Simulation summary

scheelite-type PbWO4 [I41/a] was studied in PET-OMAD-S (machine-learned potential), where its cell volume per atom equals 15 A^3/atom. Experimentally, it has a volume of 15.04 Å³/atom (290 K, diffraction).

Within DFT-PBE, NaNbO3 [R3c, #161] is found to have a cell volume per atom of 12 A^3/atom. Experiment gives it a volume of 11.93 Å³/atom (84 K, diffraction).

PbSeTe4Zn4 [R3m, #160] was studied in DFT-PBEsol, where its cell volume per atom equals 30 A^3/atom.

NbO4W [Cmmm, #65] (under an applied pressure of 6 GPa) was studied in DFT-PBE, where its cell volume per atom equals 11 A^3/atom.

Within DFT-PBE, MgO2Zn [P4/mmm, #123] (uniaxial strain ε = -4.5% along [100]) is found to have a cell volume per atom of 10 A^3/atom.

Within DFT-PBE, InLaPtSi2 [Pmm2, #25] (uniaxial strain ε = +2% along [100]) is found to have a cell volume per atom of 21 A^3/atom.

AlGa2O6Sc [Cm, #8] was studied in DFT-PBEsol, where its cell volume per atom equals 10 A^3/atom.

GaInSb2 [P3m1, #156] was studied in DFT-PBEsol, where its cell volume per atom equals 32 A^3/atom.

delta-NTi was studied in GFN1-xTB (tight binding), where its cell volume per atom equals 9 A^3/atom. Measurements on NTi (Fm-3m) find a volume of 9.51 Å³/atom (diffraction).

Al6Ga2NP7 [Cm, #8] was studied in DFT-PBE, where its cell volume per atom equals 19 A^3/atom.

Within rigid-ion Morse (force field), Ca2O4Sn [Pbam, #55] (uniaxial strain ε = -1.5% along [001]) is found to have a cell volume per atom of 13 A^3/atom. In the lab, unstrained Ca2O4Sn (Pbam) shows a volume of 13.02 Å³/atom (diffraction).

Within DFT (LDA), FeI6Pb2 [Fm-3m, #225] is found to have a cell volume per atom of 30 A^3/atom.

Within DFT-PBE, Mn3Co3Pt2 [P4mm] (-2.4% uniaxial strain along [110]) (remark: not the ground state) is found to have a cell volume per atom of 13 A^3/atom.

Within SevenNet-0 (machine-learned potential), AuPdIn [P63/mmc] is found to have a cell volume per atom of 18 A^3/atom.

Ga4PN3 [P-43m] (-2% biaxial strain in the (111) plane) was studied in DFT-PBEsol, where its cell volume per atom equals 13 A^3/atom.

O2V [I4/mmm, #139] (uniaxial strain ε = +3% along [001]) was studied in DFT-PBEsol, where its cell volume per atom equals 23 A^3/atom. Experimentally, unstrained O2V (P21/c) has a volume of 9.79 Å³/atom (diffraction).